{"formula": "AlYO3", "sg": "P21/m", "xc": "HSE06", "mean atomic volume [Å3/atom]": 13.9, "expt.": "AlYO3 (P63/mmc): volume 12.34 Å³/atom (diffraction)"}
{"formula": "RbNaMg2As2", "sg": "P4mm", "case": "using the KNaMg2As2 cell parameters", "xc": "HSE06", "calculated lowest direct bandgap [eV]": 1.691}